First-principles data

| crystal | space group | system | measured | theory | remark | result |
|---|---|---|---|---|---|---|
| K3NaCr2O8 | C2/c | - | K3NaCr2O8 (P-3m1): refractive index = 1.728 (at 589 nm, middle principal value) | HSE06 with independent particles, at long wavelengths | - | long-wave birefringence by independent particles on HSE06's bands 0.035; long-wave refractive index by independent particles on HSE06's bands 1.83 |
| orthorhombic chromium phosphide | Pnma | - | - | r2SCAN meta-GGA | - | depth of absorption at 30.4 nm by TDDFT 72.9 nm; depth of absorption at 58.4 nm by TDDFT 11.9 nm; reflectance at 30.4 nm by TDDFT 0.13 %; reflectance at 58.4 nm by TDDFT 26.8 % |
| monoclinic MnFeB(20-1) | C2/m | - | - | r2SCAN meta-GGA | - | work function 4.6 eV |
| orthorhombic germanium disulfide | Ibam | - | GeS2 (P21/c): formation enthalpy = -125 kJ/mol, or -0.431 eV per atom (at 298 K, by fluorine bomb calorimetry) | HSE06+D3 | - | formation energy -0.4 eV/atom |
| Sr2SnBi2 | Cmc21 | (130) surface | - | r2SCAN+rVV10 | - | surface energy 0.5 J/m2 |
| orthorhombic Sc3SiSe2 | Immm | spin-orbit: if heavy | - | isotropic Eliashberg theory in r2SCAN | - | superconducting temperature by isotropic Eliashberg theory 0.0 K |
| trigonal AlSiCN | P3m1 | - | - | r2SCAN meta-GGA | - | electronic permittivity by r2SCAN 5.35 |
| B2 cadmium oxide | - | - | - | r2SCAN meta-GGA | - | root-mean-square Fermi velocity 2.87 10⁵ m/s; plasma frequency along a 1.11 eV; plasma frequency along b 1.11 eV; plasma frequency along c 1.11 eV |
| HgSi8S | R3m | - | - | r2SCAN+rVV10 | - | magnetic moment 0.0 μB/atom |
| orthorhombic Zn3Zr2O7 | Cmc21 | - | - | r2SCAN meta-GGA | - | volume 11 Å³/atom |
| tetragonal HoFe2B2 | I4/mmm | - | - | r2SCAN+rVV10 | 4f moments left out | magnetic moment 0.6 μB/atom |
| tetragonal TlLaF4 | P4/mmm | - | - | phonons at Γ and the response to a field (r2SCAN+rVV10) | - | static permittivity, as AMSET was given it 12.8; polar phonon's effective energy 39 meV |